DFT results

| crystal | space group | system | observed | functional | remark | result |
|---|---|---|---|---|---|---|
| PbPdS | Pca2_1 | in the PdSnS lattice | - | HSE | - | calculated band gap 0.00 eV |
| K2NiF4-type SnBa2O4 | - | - | volume = 16.17 Å³/atom (diffraction) | r2SCAN+SOC | - | volume 16.4 Å³/atom |
| Au9MnNb2 | P4/mmm | - | - | OFR2 | doubtful: it includes the strain energy of another functional's geometry | energy of formation 0.12 eV/atom |
| Au5PtMnFe | Pmm2 | - | - | PBEsol+DMFT | - | largest lasting moment of a d shell in the paramagnet 3.973 μB; largest instantaneous moment of a d shell 4.059 μB |
| Zn3Cd3SSe5 | Cm | - | - | B3LYP | - | calculated smallest direct gap 2.145 eV |
| C3H12AlN | R3m | - | - | SCAN+rVV10 | doubtful | hole mass (harmonic mean over directions) 3.295 m_e |
| ZnCd5MgTe7 | R3m | - | - | optPBE-vdW | - | hole mass (harmonic mean over directions) 0.200 m_e |
| WTa3B3 | R3m | ε_[0001] = +1.5%, uniaxial | - | MS1 | - | calculated band gap 0.00 eV |